1. Nb3SnS5Se3 (P3m1), under an applied pressure of 1.5 GPa: vdW-DF2 theoretical band gap Eg 0.0 eV
2. C10H10Br4 (P2_1/c), under an applied pressure of 4 GPa: HSE06+D3(BJ) theoretical band gap Eg 3.6 eV
3. zirconium trisulphide (P2_1/m): SCAN0 theoretical band gap Eg 2.9 eV [experiment: optical gap = 2.0 eV (rounded literature value)]
4. SbGaO3 (Cm): HSE theoretical band gap Eg 3.9 eV
5. Sm-Cu-In compound Sm2Cu2In (Cmmm), at the lattice parameters of Sm2Ni2In: GGA-PBEsol theoretical band gap Eg 0.0 eV
6. Sc-Pd compound ScPd2 (Fd-3m): v2-sregTM theoretical band gap Eg 0.0 eV
7. C18H4Cl4N4S4 (P-1), under an applied pressure of 2 GPa: rVV10 theoretical band gap Eg 1.0 eV
8. FeCo2Ni2 (R3m): HSEsol theoretical band gap Eg 0.0 eV
9. β-cobalt metal, uniaxially strained by -3% along [001]: HISS theoretical band gap Eg 0.0 eV [experiment: unstrained Co (A1, Fm-3m): band gap = 0 eV (metallic, no gap)]
10. Ga4AsSb3 (I-42m): HSE theoretical band gap Eg 0.8 eV [experiment: GaAs0.25Sb0.75 (alloy, F-43m): band gap = 0.68 eV (polycrystal, 300 K, optical)]
11. Hf2TiN (Cmmm), on the lattice of Hf2ZrN: HSE theoretical band gap Eg 0.0 eV
12. In3BAs4 (Cm): HSE theoretical band gap Eg 0.2 eV
13. Au (I4/mmm): MS2 theoretical band gap Eg 0.0 eV [experiment: Au (Fm-3m): band gap = 0 eV (a metal, no gap)]
14. Sr4Ti3O10 (I4/mmm): HSE theoretical band gap Eg 3.3 eV [experiment: Sr4Ti3O10 (I4/mmm): band gap = 3.39 eV (film, 49.3 nm, in the basal plane, ellipsometry and reflectivity)]
15. La2FeHgO6 (R-3), on the lattice of La2FeZnO6: HSE (remark: doubtful: the run may have ended in a false, metastable or unconverged electronic or spin state) theoretical band gap Eg 2.1 eV
16. Hg2Pt2Ga (C2/c): vdW-DF2 theoretical band gap Eg 0.0 eV
17. yttrium germanide (Y3Ge7) (Cmmm), under biaxial strain of +1.2% in the (001) plane: r²SCAN theoretical band gap Eg 0.0 eV
18. Sc2ZrNiCu2Al3 (Amm2), under biaxial strain of +2.25% in the (100) plane: HSE theoretical band gap Eg 0.0 eV
19. Ta-Cr-Mo compound Ta3Cr2Mo4 (P-3m1), uniaxially strained by +1.5% along [1-100]: HSE theoretical band gap Eg 0.0 eV
20. Cd4Hg2SeTe5 (Cm), under an applied pressure of 3 GPa: HSE12 theoretical band gap Eg 1.3 eV
21. Mg-Pd-Ga compound Mg3Pd4Ga2 (P-3m1): HSE12 theoretical band gap Eg 0.0 eV
22. Co-Au-Ag-In compound CoAuAgIn (F-43m): GGA-PBEsol (remark: not the ground state) theoretical band gap Eg 0.0 eV
23. cubic monocalcium silicate perovskite (Pm-3m), under biaxial strain of -0.75% in the (001) plane: WC theoretical band gap Eg 3.8 eV
24. potassium chromium selenide (KCrSe2) (R-3m): WC theoretical band gap Eg 0.9 eV